PBE run on cubic Mn6Ni16As7 (#225) finished: volume per atom = 12.5 Å^3/atom; vs expt.: volume = 12.77 Å³/atom (diffraction)
PBE run on rhombohedral perovskite KNbO3 finished: volume per atom = 13.4 Å^3/atom; vs expt.: KNbO3 (P4mm): volume = 12.98 Å³/atom (diffraction)
PBE+U run on tetragonal Pb2HfTiO6 (#99) finished: volume per atom = 13.9 Å^3/atom
PET-MAD-S 1.6 (machine-learned potential) run on TiHfCN (R3m), -0.5% uniaxial strain along [11-20] finished: volume per atom = 11.0 Å^3/atom
SevenNet-l3i5 (machine-learned potential) run on triclinic Hf4SO7 (#1), +2% uniaxial strain along [010] finished: volume per atom = 12.3 Å^3/atom
PET-OMat-S (machine-learned potential) run on LaCuOS (P4/nmm), +1% biaxial strain in the (110) plane finished: volume per atom = 17.2 Å^3/atom; vs expt.: unstrained LaCuOS (P4/nmm): volume = 17.00 Å³/atom (diffraction)
r²SCAN run on cubic Co (#225) finished: volume per atom = 10.9 Å^3/atom; vs expt.: volume = 11.13 Å³/atom (diffraction)
revPBE+D3(BJ) run on ε-InSe finished: volume per atom = 28.8 Å^3/atom
CHGNet 0.3.0 (machine-learned potential) run on orthorhombic ScBSb2 (#38) finished: volume per atom = 22.0 Å^3/atom
r²SCAN+D4 run on alpha-quartz SiO2 (P3221), +1.2% biaxial strain in the (0001) plane finished: volume per atom = 12.7 Å^3/atom; vs expt.: unstrained SiO2 (P3221): volume = 12.54 Å³/atom (diffraction)
MACE-MPA-0 (machine-learned potential) run on orthorhombic Zn3PAs (#67) finished: volume per atom = 19.8 Å^3/atom
PBEsol run on trigonal Li2FeP2S6 (#149), +1% biaxial strain in the (0001) plane finished: volume per atom = 18.3 Å^3/atom